Computed values

At the optB86b-vdW level, γ'-MoC (#194) shows an a-axis lattice constant of 3.004 Å and a c lattice constant of 10.677 Å. As measured, it has a = 2.932, c = 10.97 Å (γ', TiP type, probably stabilised by oxygen or other impurities).
According to BLYP, SrCd₂Sb₂ (#164) has an a-axis lattice constant of 4.893 Å and a c lattice constant of 8.099 Å. In the lab, SrCd2Sb2 (P-3m1) shows a = 4.709, c = 7.822 Å (diffraction).
At the r2SCAN+rVV10 level, brownmillerite-type Ca₂Fe₂O₅ shows an a-axis lattice constant of 5.403 Å, a lattice constant b of 14.642 Å and a c lattice constant of 5.560 Å. In the lab, Ca2Fe2O5 (Pnma) shows a = 5.426, c = 5.597 Å (powder, 295 K, X-ray Rietveld refinement, on the paper's own axes).
At the B3LYP level, rutile MnF2 (P42/mnm) shows an a-axis lattice constant of 4.934 Å and a c lattice constant of 3.321 Å. In experiments on it, a = 4.873 Å (rutile).